crystal  symmetry  case  functional  remark  result  measured
perovskite CdCsF3  -  -0.8% (001) biaxial strain  PBE  -  E_strained − E_unstrained 1.188 meV per atom; average in-plane normal stress (+ tensile, − compressive) -0.871 GPa  -
PHF2  P212121  biaxially strained by +2% in the (001) plane, cell otherwise fixed  r2SCAN+D3(BJ)  -  nearest-neighbor distance averaged over all atoms 1.508 Å; minimum distance from F to its nearest neighbors 1.600 Å; longest F–neighbour distance in the first coordination sphere 1.609 Å  -
Al4P3As  P-4m2  +0.75% (001) biaxial strain  GFN1-xTB (tight binding)  -  V/N 21.6 Å3/atom  -
Ca2HfZrO6  I4/m  on the lattice of Sr2HfZrO6  PBEsol  -  nearest-neighbor distance averaged over all atoms 2.170 Å; average distance from the Ca site to its 8 nearest neighbors 2.696 Å  -
SnMg4SiO8  P3m1  ε_[0001] = +1%, uniaxial  MACE-MPA-0 (machine-learned potential)  -  V/N 11.8 Å3/atom  -
GaIn3N3As  Amm2  strained +3% in shear between [001] and [100]  revPBE+D3(BJ)  -  E_strained − E_unstrained 2.454 meV per atom; shear component of the stress tensor 1.520 GPa  -
Pb2Ga2ZrBa  Amm2  -  PBE  -  ρ 7.431 g/cm³; nearest-neighbor distance averaged over all atoms 2.980 Å; lattice parameter along the a axis 4.401 Å; cell length b 4.401 Å; c 18.05 Å; average distance from the Ba site to its 12 nearest neighbors 3.777 Å  -
GeSSe  -  sheet, +4% biaxial strain in its plane  PBEsol  doubtful: it includes the strain energy of another functional's geometry  E_strained − E_unstrained 57.28 meV per atom  -
Zn2SeTe  P3m1  -0.75% (11-20) biaxial strain  GLLB-SC  -  calculated min. direct gap 0.956 eV  unstrained ZnSe0.5Te0.5 (alloy, F-43m): band gap 2.3 eV
TiVO4  I-4m2  -  r²SCAN  -  net spin moment 0.17 Bohr magnetons per atom  -
HfGeSi4N8  I-4  -  GFN1-xTB (tight binding)  -  electron effective mass m* 1.20 m_e  -
Al3CuCo  P3m1  +2% (11-20) biaxial strain  PBE  -  average DOS within approximately ±0.2 eV of the Fermi level 0.280 states/eV per atom  -
Sb2GaPAs2  Imm2  -  PBEsol  -  average DOS within approximately ±0.2 eV of the Fermi level 0.268 states/eV per atom  -
La2S2Te  P-3m1  -  PBE  -  calculated band gap 1.87 eV  -
Ag3KSe2  C2/m  +0.8% (010) biaxial strain  PBEsol  -  longest Se–neighbour distance in the first coordination sphere 2.729 Å; perpendicular strain ε⊥ along the (010) normal -0.563 %  -
β-Y2Si2O7  C2/m  +1% uniaxial strain along [001]  PBE  -  calculated min. direct gap 4.912 eV  -
InAu2  P63/mmc  at 2.5 GPa  PBE  -  V/N 19.3 Å3/atom  -
NbTaN2  Imm2  -3% (100) biaxial strain  PET-OMAD-S (machine-learned potential)  -  V/N 10.2 Å3/atom  -
VHf3CN3  Amm2  strained +4.5% in shear between [010] and [001]  LDA  -  average DOS within approximately ±0.2 eV of the Fermi level 0.428 states/eV per atom; spin polarisation of the electronic states near the Fermi level 2.85 %; largest single-site spin moment (m_max) 0.162 μB  -
Al4In  I4/mmm  -  PBE  -  average DOS within approximately ±0.2 eV of the Fermi level 0.432 states/eV per atom  -
Ge9Si  R3m  -1% biaxial strain in the (0001) plane  PBEsol  -  perpendicular strain ε⊥ along the (0001) normal 0.365 %  -
Cr2CaO4  Imma  -  PBEsol  -  harmonic mean of the directional hole effective masses 2.454 m_e; VRH shear modulus G 44.41 GPa; VRH-averaged elastic modulus E 118.8 GPa; largest single-site spin moment (m_max) 2.256 μB; Poisson's ratio νH in the Hill approximation 0.337  Cr2CaO4 (Pnma): ordered moment 2.88 μB (for Cr, 1.5 K, neutron powder diffraction)
Al3PAs2  Imm2  -  r2SCAN+rVV10  -  calculated band gap 1.73 eV  -
SnGaScMgN4  Pm  -  PBE  -  harmonic mean of the directional hole effective masses 0.715 m_e  -